Simulation summary

formula; space group; functional; Vickers hardness (empirical estimate) [GPa]; longitudinal speed of sound in a polycrystal [km/s]; transverse speed of sound in a polycrystal [km/s]; elastic Debye temperature [K]; measured
zinc-blende GaAs; #216; PET-OMAD-S (machine-learned potential); 5.658; 4.635; 2.662; 310.9; Knoop hardness 750 kgf/mm² (300 K), longitudinal speed of sound 5.24 km/s, transverse speed of sound 3.35 km/s (single crystal, 300 K, piezoelectrically active shear mode), Debye temperature 360 K (300 K)
diamond-cubic Ge; Fd-3m; GGA-PBE; 6.675; 4.863; 2.964; 338.1; Knoop hardness 800 kgf/mm², or 7.85 GPa (diamond, 298 K), longitudinal speed of sound 5.295 km/s (cubic, 0 K), transverse speed of sound 3.2 km/s (cubic), Debye temperature 362 K (value at 0 K)
zinc-blende InSb; F-43m; PBE+D3(BJ); 2.919; 3.480; 1.868; 189.0; Vickers hardness 2.2 GPa (sphalerite, 50 g load), longitudinal speed of sound 3.4 km/s, transverse speed of sound 1.91 km/s (293 K), Debye temperature 200 K (zincblende, from elastic constants)
zinc-blende InN; -; GGA-PBEsol; 7.972; 5.454; 2.759; 369.9; InN (P63mc): nanoindentation hardness 8.8 GPa (295 K, nanoindentation on the basal faces), Debye temperature 660 K (calorimetric, fit over narrow temperature range, heat capacity Debye fit)